Simulation summary

Task: estimate the rMS-RPBEl result for half-Heusler PtTiGe.
Answer: volume 17.6 A^3/atom

Q: What does vdW-DF give for SrSnS2 in Cm?
A: The volume is 28.6 A^3/atom.

Task: estimate the BEEF-vdW result for YInSc2Al2N6 in Cm.
Answer: volume 11.4 A^3/atom

Q: What does MACE-MPA-0 (machine-learned potential) give for ordered Rb0.5K0.5LiSe in P4mm, tetragonal?
A: The volume is 26.0 A^3/atom.

Q: What does HSE06 give for SnPbGe3Si3 in Pm?
A: The volume is 25.0 A^3/atom.

Task: estimate the MS-B86bl result for Ta2NbSi6 in C222.
Answer: volume 14.4 A^3/atom

Task: estimate the LDA result for PbB2ZrS6 in R-3, rhombohedral.
Answer: volume 20.7 A^3/atom

Task: estimate the PBEsol result for Lu3CuO6 in P-1 (+3% uniaxial strain along [100]).
Answer: volume 12.2 A^3/atom

Q: What does GFN1-xTB (tight binding) give for gallium arsenide in P63/mmc, hexagonal?
A: The volume is 19.8 A^3/atom.
When GaAs (F-43m) is measured, the volume is 22.59 Å³/atom (diffraction).

Task: estimate the optB88-vdW result for SnWTa2Se8 in P3m1, trigonal.
Answer: volume 23.5 A^3/atom

Task: estimate the PET-OMat-S (machine-learned potential) result for LuZn2In in Fm-3m.
Answer: volume 19.9 A^3/atom

Q: What does PET-OMat-S+D3(BJ) (machine-learned potential) give for skippenite (Bi2Se2Te) (-1.5% (0001) biaxial strain)?
A: The volume is 29.8 A^3/atom.
Experiment gives unstrained Bi2Se2Te (R-3m) a volume of 29.43 Å³/atom (diffraction).

Q: What does BEEF-vdW give for BaPd2Sb in R-3m?
A: The volume is 26.6 A^3/atom.

Q: What does HSE06 give for MgS2 in Pnnm, orthorhombic?
A: The volume is 19.3 A^3/atom.

Q: What does HSE12 give for TiSc2O5 in Cmc21, orthorhombic?
A: The volume is 12.4 A^3/atom.

Q: What does r2SCAN give for Ca2Mg2PAsI2 in P2/m?
A: The volume is 28.1 A^3/atom.

Q: What does PBEsol give for CuTa2 in Fmmm, orthorhombic?
A: The volume is 15.7 A^3/atom.

Task: estimate the PBEsol result for NiZrSi in P4/nmm, tetragonal.
Answer: volume 14.8 A^3/atom

Task: estimate the r2SCAN result for Zn2AgZr3 in P4mm, tetragonal.
Answer: volume 19.1 A^3/atom

Task: estimate the PBEsol result for WRbCs2F6 in Fm-3m, cubic.
Answer: volume 20.3 A^3/atom

Q: What does r²SCAN+D3(BJ)-ATM give for ordered In0.25Al0.75P0.25As0.75 in Pmm2, orthorhombic (under uniaxial strain of -1% in the [010] direction)?
A: The volume is 23.2 A^3/atom.

Task: estimate the PET-MAD-S 1.6 (machine-learned potential) result for AlMoC in P4/nmm, tetragonal.
Answer: volume 12.4 A^3/atom

Q: What does PBEsol give for CaSr3S4 in P4/mmm (-1.5% biaxial strain in the (100) plane)?
A: The volume is 25.1 A^3/atom.

Q: What does r²SCAN+D3(BJ)-ATM give for double perovskite ScNaCs2Br6 in Fm-3m, cubic?
A: The volume is 33.5 A^3/atom.

Task: estimate the PBEsol result for chalcopyrite-ordered In0.5Ga0.5As.
Answer: volume 25.3 A^3/atom

Q: What does HSE06 give for LaPtSi in I41md?
A: The volume is 22.1 A^3/atom.

Task: estimate the LDA result for SrAuSi3 in I4mm.
Answer: volume 18.7 A^3/atom

Task: estimate the PBEsol result for CuNiSr2P2 in Amm2, orthorhombic.
Answer: volume 19.7 A^3/atom

Q: What does LDA give for In2ZnSeS3 in Cm, monoclinic?
A: The volume is 23.5 A^3/atom.

Q: What does r2SCAN give for La2AgIn3 in P3m1 (at 6 GPa)?
A: The volume is 25.5 A^3/atom.

Task: estimate the HSE06 result for Sn2Mn2InLi in Imma, orthorhombic.
Answer: volume 22.5 A^3/atom

Task: estimate the LDA result for SnSb2Te4 in R-3m, rhombohedral (-1.2% (0001) biaxial strain).
Answer: volume 30.8 A^3/atom
Experiment gives unstrained SnSb2Te4 (R-3m) a volume of 31.94 Å³/atom (diffraction).